DFT results

DFT-PBE run on fcc Fe (remark: not the ground state) finished: magnetic moment per atom = 1.0 μB/atom; vs experiment: Fe (fcc, Fm-3m): saturation moment per atom 2.5 μB (film, metastable fcc, epitaxial, high-spin, lattice constant 3.65 A)
optB88-vdW run on Fe5Pt3Ni4 in Pm, no. 6, +2.4% biaxial strain in the (001) plane finished: magnetic moment per atom = 1.5 μB/atom
DFT-r2SCAN run on Co2Sn3O8 in R-3m finished: magnetic moment per atom = 0.0 μB/atom
DFT-PBE run on Zr2MnGeSi3 in Cmcm, no. 63 finished: magnetic moment per atom = 0.3 μB/atom
DFT (LDA) run on MnFe2 in C2/m, -2.4% uniaxial strain along [001] finished: magnetic moment per atom = 0.0 μB/atom
PBE+U run on MnAs2O6 in P-31m finished: magnetic moment per atom = 0.6 μB/atom
PBE+U run on Li4RuCoO6 in C2, no. 5 finished: magnetic moment per atom = 0.0 μB/atom
DFT (LDA) run on Fe2PtNi in Pmmm, no. 47, +4.5% biaxial strain in the (010) plane finished: magnetic moment per atom = 1.7 μB/atom
WC run on WFe in Cmmm, -3.6% biaxial strain in the (001) plane finished: magnetic moment per atom = 0.0 μB/atom
rev-vdW-DF2 run on CrMnCl6 in R3, no. 146 finished: magnetic moment per atom = 0.1 μB/atom
DFT-PBEsol run on NiFe in R-3m, +1.5% biaxial strain in the (0001) plane finished: magnetic moment per atom = 1.6 μB/atom; vs experiment: unstrained Fe0.5Ni0.5 (alloy, Fm-3m): saturation moment per atom 1.69 μB (experimental value quoted from Swartzendruber et al.)
vdW-DF-cx run on Rb2MoHgF6 in Fm-3m, no. 225 finished: magnetic moment per atom = 0.2 μB/atom
DFT-PBEsol run on ZnNi2O4 in Fd-3m, no. 227, +3.6% biaxial strain in the (111) plane finished: magnetic moment per atom = 0.3 μB/atom
DFT-PBEsol run on BaVS3 in P63/mmc, no. 194, +3% shear strain between [0001] and [1-100] finished: magnetic moment per atom = 0.1 μB/atom
DFT-PBEsol run on NbMoO5 in Amm2, no. 38, -1.5% uniaxial strain along [001], other dimensions held finished: magnetic moment per atom = 0.1 μB/atom
revPBE run on FeCr2CSn in P4/mmm, no. 123 finished: magnetic moment per atom = 0.8 μB/atom